First-principles data

DFT (LDA) gives SnBr4 (space group P-43m) a bulk modulus of 11 GPa.

SevenNet-0 (machine-learned potential) gives CdRbBr₃ (space group P6₃/mmc, no. 194) an energy of formation of -1.35 eV/atom. Experiment gives CdRbBr3 (Pnma) a formation enthalpy of -727 kJ/mol (by solution calorimetry).

DFT-PBE predicts that CuPtCo (space group P3m1, no. 156) (on the lattice of CoAgCu) has a density of states within about 0.4 eV of the Fermi level of 1.069 states/eV per atom and a largest spin moment on one atom of 1.945 μB.

DFT (LDA) gives SnTaS₂Se₂ (space group P3m1, no. 156) a computed band gap of 0.00 eV.

DFT-PBE gives AlPO₄ (space group P2₁, no. 4) a volume of 16.2 Å³/atom. Measurements on AlPO4 (P3121) find a volume of 12.89 Å³/atom (diffraction).

DFT (r2SCAN) gives Hf3ZrO8 (space group P-4m2) a mean electron mass of 1.07 m_e.

DFT-PBE gives V9Co3Ge7 (space group P-6) a net moment of 0.00 μB/atom.

DFT-PBE gives AlGaIn₂O₆ (space group P6̄m2, no. 187) (remark: without LO-TO splitting) a top optical phonon of 695 cm-1.